{"formula": "Ba2YInTe5", "sg": "P21", "case": "Se substituting for Te (next to 2 Y), 1 in 20", "xc": "HSE06@PBE", "calculated largest energy gap near the Fermi level [eV]": 1.448, "calculated E_gap (HOMO-LUMO) [eV]": 1.448, "experiment": "undoped Ba2YInTe5 (Cmc21): band gap = 1.36 eV (powder, diffuse reflectance)"}
{"formula": "Al2PAs", "sg": "Cm", "case": "(010) slab, 9.9 Å thick film", "xc": "PBEsol", "calculated band gap [eV]": 0.85}
{"formula": "Y2O2Se", "sg": "P-3m1", "case": "neutral Vac_O center, 30-site supercell", "xc": "PBE", "calculated largest energy gap near the Fermi level [eV]": 1.174, "calculated E_gap (HOMO-LUMO) [eV]": 0.742}
{"formula": "GaIn2PAs2", "sg": "Imm2", "case": "(100) slab, 8.4 Å thick film", "xc": "PW91", "IP [eV]": 5.04}